Simulation summary

rhombohedral MgPb3SeTe3 (R3m) by HLE17 → m_e* 0.62 m_e
orthorhombic SrClI (Pnma) by GLLB-SC → computed E_g 6.47 eV
orthorhombic CaYC4 (Cmmm), +3% axial strain in the [001] direction by optB88-vdW (remark: without LO-TO splitting) → maximum zone-center phonon frequency (no LO-TO splitting) 1772 1/cm
hexagonal YSi2 (P6/mmm), +3.6% axial strain in the [1-100] direction by r²SCAN → strain averaged over the two transverse directions -1.865 %
delta-Al3Ni2 by r²SCAN → formation enthalpy -0.64 eV per atom; vs measured: formation enthalpy = -282.4 kJ/mol (hexagonal, 298 K)
TiN, biaxially strained by +2% in the (111) plane by GFN1-xTB (tight binding) → energy difference ΔE with respect to the unstrained lattice 9.356 meV/atom, average in-plane stress (tensile positive) 7.287 GPa
rhombohedral Cd2STe (R-3m), at 2 gigapascals by rVV10 → cell volume per atom 24.3 A^3/atom
AgCu3In2 (P3m1) by PET-OMat-S (machine-learned potential) (remark: without LO-TO splitting) → maximum zone-center phonon frequency (no LO-TO splitting) 208 1/cm
Gd2BiO2 (I4/mmm), -1% biaxial strain in the (001) plane by CHGNet 0.3.0 (machine-learned potential) (remark: without LO-TO splitting) → maximum zone-center phonon frequency (no LO-TO splitting) 437 1/cm
AgAlSe2 (P-4m2), -1.5% biaxial strain in the (001) plane by RS-DDH → computed E_g 1.84 eV; vs measured: unstrained AgAlSe2 (I-42d): band gap = 2.7 eV (powder, diffuse reflectance)
CuAgHgSnS4 (I-4), +2.25% biaxial strain in the (001) plane, other dimensions held by HSE06 → computed E_g 0.78 eV
Hf3RuCd2 (P4/mmm) by r²SCAN → formation enthalpy -0.24 eV per atom